{"compound": "InGa4AlSb6", "space_group": "P3m1", "method": "SOGGA", "ΔE_f [eV per atom]": -0.05}
{"compound": "Rb4Br3I", "space_group": "Cmmm", "method": "r2SCAN+D3(BJ)-ATM", "remark": "doubtful: it includes the strain energy of another functional's geometry", "ΔE_f [eV per atom]": -2.08}
{"compound": "In3Al2NAs4", "space_group": "R3m", "method": "HSE06 hybrid DFT", "remark": "doubtful: it includes the strain energy of another functional's geometry", "ΔE_f [eV per atom]": -0.31}
{"compound": "Al3PAsSb", "space_group": "C2221", "method": "AM05", "ΔE_f [eV per atom]": -0.31}
{"compound": "Zr2PtCuAl4", "space_group": "Amm2", "method": "DFT-LDA", "remark": "doubtful: it includes the strain energy of another functional's geometry", "ΔE_f [eV per atom]": -0.66}
{"compound": "Zr4CN", "space_group": "Cmmm", "method": "r2SCAN meta-GGA", "ΔE_f [eV per atom]": -1.06}
{"compound": "Ti3C2N", "space_group": "I4/mmm", "method": "r2SCAN+rVV10+SOC", "ΔE_f [eV per atom]": -1.41}
{"compound": "Mg2AgInSe4", "space_group": "Cm", "method": "r2SCAN+SOC", "remark": "doubtful: it includes the strain energy of another functional's geometry", "ΔE_f [eV per atom]": -0.98}
{"compound": "Zr4CN3", "space_group": "Pmmm", "method": "optB88-vdW", "ΔE_f [eV per atom]": -1.77}
{"compound": "Sr2ZnO3", "space_group": "Immm", "method": "BEEF-vdW", "ΔE_f [eV per atom]": -2.32}
{"compound": "Mg2PtGaO6", "space_group": "R3", "method": "r2SCAN+D3(BJ)-ATM", "ΔE_f [eV per atom]": -1.87}
{"compound": "KLa2NbO6", "space_group": "C2/m", "method": "HSE06 hybrid DFT", "ΔE_f [eV per atom]": -3.14}
{"compound": "GaAl2Sb3", "space_group": "C222", "method": "r2SCAN meta-GGA", "ΔE_f [eV per atom]": -0.25}
{"compound": "ScPtCuIn", "space_group": "F-43m", "method": "BEEF-vdW", "ΔE_f [eV per atom]": -0.63}
{"compound": "LaNi2Ag3", "space_group": "P6/mmm", "method": "DFT (PBEsol)", "ΔE_f [eV per atom]": -0.10}
{"compound": "MgCd7O8", "space_group": "P3m1", "method": "r2SCAN meta-GGA", "ΔE_f [eV per atom]": -1.38}
{"compound": "Au2MgSiS4", "space_group": "Pmn21", "method": "HSE06 hybrid DFT", "remark": "doubtful: it includes the strain energy of another functional's geometry", "ΔE_f [eV per atom]": -0.61}
{"compound": "YSc2In3Se6", "space_group": "C2/m", "method": "DFT-LDA", "remark": "doubtful: it includes the strain energy of another functional's geometry", "ΔE_f [eV per atom]": -1.20}
{"compound": "YRuAl2", "space_group": "Cmcm", "method": "DFT (PBEsol)", "ΔE_f [eV per atom]": -0.56}
{"compound": "WMoPtAl", "space_group": "F-43m", "method": "RPA@r2SCAN", "ΔE_f [eV per atom]": -0.14}
{"compound": "Y2PdAg", "space_group": "P4/mmm", "method": "r2SCAN meta-GGA", "ΔE_f [eV per atom]": -0.62}
{"compound": "SrZn5", "space_group": "P6/mmm", "method": "HSE06 hybrid DFT", "ΔE_f [eV per atom]": -0.14}
{"compound": "BiAlS3", "space_group": "P21/m", "method": "DFT (PBEsol)", "ΔE_f [eV per atom]": -0.72}
{"compound": "Nb3Mo3Al2C4", "space_group": "P3m1", "method": "r2SCAN meta-GGA", "ΔE_f [eV per atom]": -0.31}
{"compound": "GeSeS", "space_group": "P2/m", "method": "r2SCAN+D3(BJ)", "ΔE_f [eV per atom]": -0.26}
{"compound": "CuAu-ordered CuInS2", "space_group": "P-4m2", "method": "r2SCAN meta-GGA", "ΔE_f [eV per atom]": -0.65, "lab value": "CuInS2 (I-42d): formation enthalpy -222 kJ/mol, or -0.574 eV per atom (give or take 0.034, from 902 to 1,110 K, by Knudsen-cell mass spectrometry)"}
{"compound": "InAl3AsSb3", "space_group": "Amm2", "method": "rev-vdW-DF2", "ΔE_f [eV per atom]": -0.22}
{"compound": "Pb3ZnSeTe3", "space_group": "Pm", "method": "DFT-LDA", "ΔE_f [eV per atom]": -0.26}
{"compound": "Cu3InSb", "space_group": "P-6m2", "method": "r2SCAN meta-GGA", "ΔE_f [eV per atom]": 0.13}
{"compound": "Cd5Cu", "space_group": "P4/mmm", "method": "PET-OMAD-S (machine-learned potential)", "ΔE_f [eV per atom]": 0.02}
{"compound": "MoRu", "space_group": "Pmmn", "method": "DFT (PBEsol)", "ΔE_f [eV per atom]": 0.11}
{"compound": "TiZn", "space_group": "P4/mmm", "method": "PET-MAD-S 1.6 (machine-learned potential)", "ΔE_f [eV per atom]": -0.25}